Simulation summary

Within DFT (PBE), Sn₄Ge₂SeTe₅ (#156) ((0001) plane strained biaxially by -3%) is found to have an E(ε) − E(0) of 12.53 meV/atom and a direction-averaged in-plane stress σip (positive for tension) of -2.175 GPa.
Within PBE+D3, Sn₃GeSi₂N₈ (#6) ((001) plane strained biaxially by -3.6%) is found to have an electron effective mass m* of 0.25 m₀.
ordered CdTe₀.₅Se₀.₅ (#115) (ε_biax = -3.6% in the (110) plane, all other strains zero) was studied in HSE06@PBE, where its calculated Eg equals 1.27 eV.
Within DFT-LDA, Zr2CN (P4/mmm) (+3% uniaxial strain along [001]) is found to have an average volume per atom of 12.3 Å3/atom.
β-tin elemental silicon (uniaxially strained by +2.4% along [110]) was studied in DFT (PBEsol), where its unit-cell edge length a equals 4.818 Å, its unit cell dimension c equals 2.612 Å, its ρ equals 3.077 g/cm3, its mean NN distance equals 2.496 Å, its minimum first-shell distance around Si equals 2.496 Å and its longest Si–neighbour distance in the first coordination sphere equals 2.612 Å. In the lab, unstrained Si (phase not stated) shows a density of 2.33 g/cm³ (77 K).
PbCdS₂ (#187) was studied in rev-vdW-DF2, where its average volume per atom equals 31.4 Å3/atom.
α-tin(II) oxide (#129) ((001) plane strained biaxially by +1.6%) was studied in DFT-LDA, where its calculated Eg equals 0.27 eV. In experiments on unstrained SnO (P4/nmm), the band gap is 0.7 eV.
Within non-SCC DFTB (tight binding), SiO₂ (silicon(IV) oxide) (#180) ((0001) plane strained biaxially by -1.5%) is found to have an E(ε) − E(0) of 2.517 meV/atom and a direction-averaged in-plane stress σip (positive for tension) of -2.061 GPa.
Within PET-OMat-S (machine-learned potential), TaW₂Mo₂C₅ (#156) (under 6 GPa pressure) is found to have an average volume per atom of 10.5 Å3/atom.
RuV2NbO8 (Cm) (+1.5% uniaxial strain along [001]) was studied in DFT (PBEsol), where its average volume per atom equals 12.0 Å3/atom.
ordered ZnSe₀.₂₅S₀.₇₅ (#215) (under 5 GPa pressure) was studied in DFT (PBEsol), where its average volume per atom equals 18.9 Å3/atom.
Cs₂Au₂Br₃Cl₃ (#42) (ε_biax = -3.6% in the (100) plane, all other strains zero) was studied in DFT (PBE) (remark: doubtful), where its mean NN distance equals 2.716 Å, its minimum first-shell distance around Au equals 2.363 Å and its longest Au–neighbour distance in the first coordination sphere equals 2.558 Å.